First-principles data

| Formula | Symmetry | System | Theory | Remark | Result | measured |
|---|---|---|---|---|---|---|
| tetragonal ReMoO₆ | #128 | - | LDA | - | cell volume per atom 13.1 Å³/atom | - |
| Sc4Se3Te3 | C2 | +1.2% shear strain between [010] and [001] | GGA-PBEsol | - | mean nearest-neighbour distance 2.713 Å; shortest Te–X distance (X in the first shell) 2.833 Å; longest Te bond length in the first coordination shell 2.941 Å | - |
| monoclinic W₄S₅Se₃ | #6 | Pm chemical order, 54% hetero-pairs | PBE+D3(BJ) | - | volumetric mass density 8.531 g/cm3; mean nearest-neighbour distance 2.438 Å; lattice parameter a 5.532 Å; unit cell dimension b 3.199 Å; c 12.46 Å; conventional unit cell angle β 90.46 degrees | - |
| rhombohedral Pb₅Bi | #155 | - | GGA-PBE | - | cell volume per atom 31.8 Å³/atom | - |
| orthorhombic Ni₂GeSi | #31 | - | GGA-PBE | - | E_form -0.40 eV atom⁻¹ | - |
| L12 Pd₃Au | #221 | - | PET-OMAD-S (machine-learned potential) | - | shear modulus (VRH average) 39.98 GPa; VRH-averaged elastic modulus E 111.4 GPa; elastic stiffness c11 201.1 GPa; elastic stiffness c12 158.9 GPa; elastic stiffness c44 61.25 GPa; Poisson's ratio νH in the Hill approximation 0.393 | - |
| trigonal GeSc₄Te₇ | #164 | - | optB88-vdW | doubtful: it includes the strain energy of another functional's geometry | E_form -1.04 eV atom⁻¹ | - |
| 14H-SiC | P3m1 | - | GGA-PBE | - | E_form -0.24 eV atom⁻¹ | SiC (β, cubic, F-43m): formation enthalpy = -65.3 kJ/mol (298 K) |
| HfO2 | P42/nmc | -0.8% uniaxial strain along [100] | vdW-DF2 | - | strain energy 0.294 meV per atom; uniaxial stress (+ tensile, − compressive) -1.438 GPa | - |
| orthorhombic Pb₂ZrTiO₆ | #44 | - | B3LYP | - | theoretical Eg (direct) 4.555 eV | - |
| orthorhombic Mg₃Mn₄O₇ | #71 | - | PET-OMat-S (machine-learned potential) | - | cell volume per atom 10.8 Å³/atom | - |
| tetragonal La₃BiO₄Cl₄ | #107 | - | GGA-PBE | - | E_form -2.71 eV atom⁻¹ | - |
| orthorhombic KMnSO₄ | #62 | - | PBE+U | - | largest atomic spin magnetic moment 4.720 μ_B | - |
| rhombohedral BaNb₃O₆ | #160 | - | GGA-PBEsol | - | mean density of states in a window of roughly ±0.2 eV centred on EF 0.335 states/eV per atom | - |
| tetragonal LaIn₂Sn | #123 | - | MACE-MPA-0 (machine-learned potential) | without LO-TO splitting | maximum zone-center phonon frequency (no LO-TO splitting) 134 cm^-1 | - |
| Sc3B4N7 | Cm | at 2 GPa | r²SCAN+rVV10 | - | lattice parameter a 7.622 Å; unit cell dimension b 6.235 Å; c 7.636 Å; volumetric mass density 2.915 g/cm3; mean nearest-neighbour distance 1.552 Å; average distance from the Sc site to its 3 nearest neighbors 1.988 Å | - |
| Fe2Pt3Ni3 | Pmm2 | +1.6% biaxial strain in the (001) plane | GGA-PBE | - | theoretical bandgap 0.00 eV | - |
| tetragonal BaCdSb₂ | #139 | -4.5% (001) biaxial strain, out-of-plane dimension fixed | GGA-PBEsol | - | mean nearest-neighbour distance 3.042 Å; shortest Ba–X distance (X in the first shell) 3.369 Å; longest Ba bond length in the first coordination shell 3.951 Å | - |
| CuPt-ordered GaAlAs₂ | - | - | GFN1-xTB (tight binding) | - | elastic stiffness c44 19.56 GPa | - |
| monoclinic Pb₃Nb₂SnO₉ | #8 | in the Pb₃Ti₂SnO₉ lattice | r²SCAN | - | mean density of states in a window of roughly ±0.4 eV centred on EF 0.333 states/eV per atom | - |
| cubic TiO₂ | #227 | biaxially strained by +1.2% in the (001) plane | GFN1-xTB (tight binding) | - | cell volume per atom 21.3 Å³/atom | unstrained TiO2 (P42/mnm): volume = 10.40 Å³/atom (diffraction) |
| monoclinic Sc₇InN₈ | #10 | biaxially strained by -3% in the (001) plane | GGA-PBE | doubtful: the gap is so narrow that the bands may be inverted | hole eff. mass (directional harmonic avg.) 0.407 m0 | - |
| monoclinic Ru₂IrNiSi₈ | #10 | biaxially strained by +1% in the (001) plane | r²SCAN | - | cell volume per atom 14.6 Å³/atom | - |
| tetragonal Ca₂TiSnO₆ | #123 | - | LDA | - | shear modulus (VRH average) 99.90 GPa; VRH-averaged elastic modulus E 254.9 GPa; elastic stiffness c11 320.1 GPa; elastic stiffness c12 153.2 GPa; elastic stiffness c13 99.27 GPa | - |
| GaBCO | - | sheet | LDA | doubtful | electron affinity 5.23 eV | - |
| tetragonal MnFe₂PdNi₈ | #99 | - | r²SCAN | - | magnetic moment per atom 1.34 μB/atom | - |
| CaC₂-I | #139 | - | GW (G0W0 from LDA) | - | theoretical bandgap 3.28 eV | - |
| Ga4Se3S | P3m1 | -3.6% biaxial strain in the (0001) plane | SevenNet-l3i5+D3(BJ) (machine-learned potential) | without LO-TO splitting | maximum zone-center phonon frequency (no LO-TO splitting) 322 cm^-1 | unstrained Ga4Se3S (alloy, P-6m2): highest zone-centre phonon = 324.9 cm⁻¹ (300 K, Raman scattering) |
| Mo3NbO8 | P2/m | - | GGA-PBE | - | volumetric mass density 5.984 g/cm3; mean nearest-neighbour distance 2.018 Å; lattice parameter a 4.721 Å; unit cell dimension b 3.164 Å; c 9.451 Å; conventional unit cell angle β 90.38 degrees | - |
| rhombohedral HfSn₃O₈ | #166 | - | r²SCAN | - | theoretical Eg (direct) 2.486 eV | - |
| PbSr3F8 | C2/m | - | PBE+D3 | - | cell volume per atom 17.1 Å³/atom | - |
| hexagonal ZnTe | #181 | biaxially strained by +0.75% in the (0001) plane | LDA | - | strain energy 0.797 meV per atom; avg. in-plane stress (+ = tension) 0.695 GPa | - |